Computed values

Calculations on SnSiO4 (space group P2_1, No. 4) with SevenNet-l3i5 (machine-learned potential) yield an atomic volume of 18.9 Å3/atom.

With PBE, we obtain for Si7C (space group P3m1, No. 156) (+1.6% uniaxial strain parallel to [11-20]) an atomic volume of 18.0 Å3/atom.

With PET-MAD-S 1.6 (machine-learned potential), we obtain for InGaN2 (space group Ima2, No. 46) an atomic volume of 13.4 Å3/atom.

Calculations on In5PAs4 (space group Cm) with PET-OMat-S (machine-learned potential) yield an atomic volume of 29.0 Å3/atom.

Experimentally, Zr2CS (P63/mmc) has a volume of 15.12 Å³/atom (diffraction). With r²SCAN, we obtain for zirconium carbosulfide MAX phase an atomic volume of 15.5 Å3/atom.

Calculations on Fe7Ru (space group Im-3m, No. 229) with SevenNet-l3i5 (machine-learned potential) yield an atomic volume of 11.6 Å3/atom.

As measured, FeSO4 (Pnma) has a volume of 11.81 Å³/atom (293 K, diffraction). With PBE, we obtain for alpha-ferrous sulfate (space group Cmcm, No. 63) (non-spin-polarized) an atomic volume of 10.4 Å3/atom.

With PET-OMAD-S (machine-learned potential), we obtain for Sn3C2Ge (space group P3m1, No. 156) an atomic volume of 19.6 Å3/atom.

Calculations on MnTiO2Br2 (space group Pmm2, No. 25) with vdW-DF-cx yield an atomic volume of 18.4 Å3/atom.

In experiments on unstrained PbGa2O4 (P1), the volume is 15.07 Å³/atom (diffraction). With PET-OMat-S (machine-learned potential), we obtain for PbGa2O4 (space group Cc, No. 9) ((001) plane strained biaxially by +1.5%) an atomic volume of 16.2 Å3/atom.

Calculations on In4GaPAs4 (space group I4mm, No. 107) with PBE yield an atomic volume of 22.5 Å3/atom.

With PW91, we obtain for SnSi2 (space group P6/mmm, No. 191) an atomic volume of 20.6 Å3/atom.

With GFN1-xTB (tight binding), we obtain for InGa3P4 (space group R3m) an atomic volume of 23.2 Å3/atom.

With PBEsol, we obtain for Al2PSb (space group R3m, No. 160) ((10-10) plane strained biaxially by -1%) an atomic volume of 24.3 Å3/atom.

With PET-OMat-S (machine-learned potential), we obtain for V4Hf2C5 (space group R-3m, No. 166) an atomic volume of 11.6 Å3/atom.

In the lab, HfSiO4 (I41/amd) shows a volume of 10.73 Å³/atom (diffraction). With MACE-MPA-0 (machine-learned potential), we obtain for HfSiO4 (space group I41md) an atomic volume of 10.3 Å3/atom.

With PBE, we obtain for YSc2Al2N5 (space group R3m, No. 160) (at 6 gigapascals) an atomic volume of 10.6 Å3/atom.

With optB88-vdW, we obtain for KPbAs (space group P42/mmc) an atomic volume of 37.4 Å3/atom.

With PET-OMAD-S (machine-learned potential), we obtain for HfTi3O8 (space group Cm, No. 8) ((100) plane strained biaxially by +1%) an atomic volume of 12.5 Å3/atom.

With SevenNet-l3i5 (machine-learned potential), we obtain for HfZrVN3 (space group Imm2) an atomic volume of 11.0 Å3/atom.

Calculations on ScNbFe4 (space group P-6m2, No. 187) with PET-OMat-S (machine-learned potential) yield an atomic volume of 13.6 Å3/atom.

With r²SCAN, we obtain for CdSi2 (space group R-3m, No. 166) an atomic volume of 20.2 Å3/atom.

Calculations on Hf2TiC3 (space group P2/m, No. 10) ((001) plane strained biaxially by -1.2%) with PET-OMat-S (machine-learned potential) yield an atomic volume of 11.6 Å3/atom.

Calculations on Mn6AlGaC2 (space group Fm-3m, No. 225) (-1.6% uniaxial strain parallel to [111]) with PBE yield an atomic volume of 11.0 Å3/atom.